Computed values

We ran r2SCAN meta-GGA on Li2CuSn in F-43m, cubic and found that its transparency bandwidth above the lowest plasmon energy is 0.51 eV, its width of the hyperbolic energy window is 0.00 eV, its CIE 1976 a,b chroma is 58, its CIELAB L* is 67, its a* (+ red, − green) is 54 and its CIE 1976 colour parameter b* is 21. When Nb4NiGa in P4/mcc, tetragonal is calculated with linear response in r²SCAN, the electron-phonon coupling constant λ is 0.64. When the (001) Zn4TeSe2S surface in I-42m, tetragonal is calculated with r2SCAN meta-GGA, the surface energy is 0.6 J m-2. When NaMgBO3 in C2/c, monoclinic is calculated with r2SCAN meta-GGA, the calculated direct gap E_g^dir is 4.65 eV. We ran r2SCAN meta-GGA on Sc4Mg3Fe in Im-3m, cubic and found that its net magnetization is 0.0 Bohr magnetons per atom. When the (11-21) YMgIn surface in P-62m, hexagonal is calculated with r2SCAN meta-GGA, the surface energy is 1.1 J m-2. When the (001) Ba2(CN2)Cl2 surface in C2/m, monoclinic is calculated with r2SCAN meta-GGA, the surface energy is 0.2 J m-2. We ran G0W0 from r²SCAN on K5Bi2Sb2 in C2/m, monoclinic and found that its τ_e at 2 eV (G₀W₀) is 3.14 fs, its G₀W₀ IMFP for 2 eV electrons is 0.9 nm, its G₀W₀ IMFP for 5 eV electrons is 0.6 nm, its inelastic lifetime τ of 2 eV holes in the G0W0 approximation is 1.2 fs and its hole IMFP at 2 eV (G0W0) is 0.3 nm. We ran r²SCAN+rVV10 on Ti5O2 in C2/m, monoclinic and found that its modulus of elasticity in shear is 102 GPa and its Young's modulus E is 258 GPa. We ran r2SCAN meta-GGA on FeSb3 skutterudite and found that its mass per unit volume is 7.18 g/cm^3, its cohesive energy of the solid is 3.03 eV atom⁻¹ and its D(E_F) is 0.16 per eV per atom. We ran HSE06+D3 on Ca2SeBr2 in P-3m1, trigonal and found that its volume is 28 Å3/atom. We ran r2SCAN meta-GGA on Hf3AlN in Cmcm and found that its volume is 17 Å3/atom. Experiment gives FePd (P4/mmm) an ordered moment of 3.01 μB (for Fe, extrapolated from room temperature to 0 K, by neutron diffraction). Experiment gives FePd (L1_0, P4/mmm) a saturation magnetisation of 1.382 T (298 K). We ran r2SCAN meta-GGA on L10 FePd and found that its largest site-resolved magnetic moment is 3.27 μB, its μ_0M_s is 1.49 T, its absolute value of the spin polarization at E_F is 59 % and its energy of the lowest non-ferromagnetic order relative to the ferromagnetic state is 88 meV per magnetic atom. When Mg5(PO4)3F in P6_3/m, hexagonal is calculated with r2SCAN meta-GGA, the DOS effective mass of electrons m_de is 0.47 m0, the hole density-of-states effective mass is 11.75 m0, the closest approach in energy of the next band to the lowest conduction band in the vicinity of the CBM is 2.32 eV, the smallest principal value of the conduction-band effective mass tensor is 0.47 m0, the electron effective mass in the heaviest direction is 0.47 m0 and the energy of the lowest opposite-spin conduction state above the conduction band minimum is 0.00 eV. We ran r2SCAN meta-GGA on Cu2InAlSe2S2 in C2 and found that its BTE-calculated LTC along the a axis at room temperature using r2SCAN is 5.18 W/mK, its r2SCAN lattice thermal conductivity κ_L in the b direction at room temperature from the phonon Boltzmann equation is 4.62 W/mK, its c-axis κ_lat at room temperature from first-principles Boltzmann transport (r²SCAN) is 5.01 W/mK, its Λ_50 at room temperature (phonon BTE, r2SCAN) is 168.5 nm, its mean κ_lat at room temperature with no phonon–isotope scattering (r2SCAN phonon BTE) is 5.07 W/mK and its four-phonon scattering fraction for heat-carrying modes at room temperature from the Boltzmann transport equation with r2SCAN is 14.3 %. When SrGeTeO6 in P312, trigonal is calculated with HSE06 hybrid DFT, the aa component of the lattice thermal conductivity tensor at room temperature (phonon Boltzmann equation, DFT-HSE06) is 12.45 W/mK, the lattice thermal conductivity along the b axis at room temperature from the Boltzmann transport equation with HSE06 is 12.45 W/mK, the lattice thermal conductivity along the c axis at room temperature (BTE, HSE06) is 5.47 W/mK, the phonon mean free path at which the normalized cumulative κ_L reaches 0.5 (BTE with HSE06, T = 300 K) is 36.6 nm, the average lattice thermal conductivity without isotope scattering at room temperature from the Boltzmann transport equation using HSE06 is 10.31 W/mK and the fraction of the scattering of heat-carrying phonons arising from four-phonon (4ph) processes in an HSE06 Boltzmann transport calculation at room temperature is 5.2 %.